Formula & Space group & Case & Theory & Remark & Result & measured \\
\hline
S2 Zr1 & No. 186 & substitutional selenium on the sulfur site (Se$_\text{S}$) (site 1 of 2), sublattice concentration 1/16 & TASK & - & computed widest gap near the Fermi level 1.686 eV; computed gap between filled and empty levels 1.686 eV & undoped S2 Zr1 (1T, P-3m1): band gap = 1.68 eV \\
wurtzite GaP & No. 186 & - & HSE & - & computed widest gap near the Fermi level 2.196 eV; computed gap between filled and empty levels 2.196 eV & GaP (P63mc): band gap = 2.19 eV (nanostructure, film, 10 K, photoluminescence excitation) \\
anatase TiO2 & I41/amd & La substituting for Ti, 1 in 10 & HSE & - & computed widest gap near the Fermi level 2.532 eV; computed gap between filled and empty levels 0.456 eV; net spin moment of the cell 1 μB; largest spin moment on one atom 0.237 μB & undoped TiO2 (anatase, I41/amd): band gap = 3.23 eV \\
Bi4 Ge1 Te7 & No. 164 & - & HSE & - & computed widest gap near the Fermi level 0.776 eV; computed gap between filled and empty levels 0.776 eV & band gap = 0.17 eV (layered, alternating Bi2Te3 quintuple and GeBi2Te4 septuple layers, PbBi4Te7 type, single crystal, 23 K, ARPES) \\
Pb5CdS6 & P-3m1 & - & r²SCAN & - & computed widest gap near the Fermi level 0.793 eV; computed gap between filled and empty levels 0.793 eV & - \\
Ag1 Cr2 O8 Sc1 & No. 119 & substitutional niobium on the chromium site (Nb$_\text{Cr}$) (site 2 of 2), sublattice concentration 1/6 & HSE & - & computed widest gap near the Fermi level 0.826 eV; computed gap between filled and empty levels 0.032 eV; net spin moment of the cell 1 μB; largest spin moment on one atom 0.317 μB & - \\
As2 Ga1 In1 & No. 21 & - & HSE & - & computed widest gap near the Fermi level 0.775 eV; computed gap between filled and empty levels 0.775 eV & Ga0.5In0.5As (alloy, F-43m): band gap = 0.72 eV (polycrystal, 300 K, direct, n = 5e16 to 2.5e18 cm-3, photoconductivity) \\
Ag1 Hg1 I1 S1 & No. 51 & substitutional selenium on the iodine site (Se$_\text{I}$) (6-fold site), sublattice concentration 1/8 & HSE & - & computed widest gap near the Fermi level 1.244 eV; computed gap between filled and empty levels 0.681 eV; net spin moment of the cell 1 μB; largest spin moment on one atom 0.377 μB & - \\
In5Ga2As3Sb4 & Cm & - & PBE0 & - & computed widest gap near the Fermi level 0.503 eV; computed gap between filled and empty levels 0.503 eV & - \\
Hf1 Mg1 O7 Ti2 & No. 5 & substitutional chlorine on the oxygen site (Cl$_\text{O}$) (site 1 of 4), sublattice concentration 1/21 & GGA-PBEsol & - & computed widest gap near the Fermi level 3.366 eV; computed gap between filled and empty levels 0.216 eV & - \\
K2NaCrH6 & Fm-3m & neutral Cr interstitial, 30-atom cell & HSE & doubtful: the cell, or its vacuum, may be too small for this result & computed widest gap near the Fermi level 0.360 eV; computed gap between filled and empty levels 0.000 eV; net spin moment of the cell 15 μB & - \\
wurtzite CdSe & - & - & GGA-PBEsol & - & computed widest gap near the Fermi level 0.525 eV; computed gap between filled and empty levels 0.525 eV & band gap = 1.74 eV (300 K) \\
MgC2O4 & P21/c & neutral O vacancy (2-fold site), 28-atom cell & DD-r2SCANH & doubtful & computed widest gap near the Fermi level 5.264 eV & - \\
Al3 As4 In2 Sb1 & No. 119 & substitutional tin on the arsenic site (Sn$_\text{As}$) (site 2 of 2), sublattice concentration 1/12 & GGA-PBEsol & - & computed widest gap near the Fermi level 0.355 eV; computed gap between filled and empty levels 0.000 eV & - \\
Hf2SnSe5Te & Cm & neutral Sn-on-Hf antisite (next to 5 Se and 1 Te), 27-atom cell & HSE06+D3(BJ) & - & computed widest gap near the Fermi level 0.297 eV; computed gap between filled and empty levels 0.297 eV & - \\
Ag1 Cs1 Se4 & No. 19 & neutral selenium-site vacancy (V$_\text{Se}$) (next to 2 Ag and 1 Se), supercell of 24 atoms & DD-RSH-CAM & - & computed widest gap near the Fermi level 2.207 eV; computed gap between filled and empty levels 2.207 eV & undoped Ag1 Cs1 Se4 (P212121): band gap = 1.63 eV (optical diffuse reflectance) \\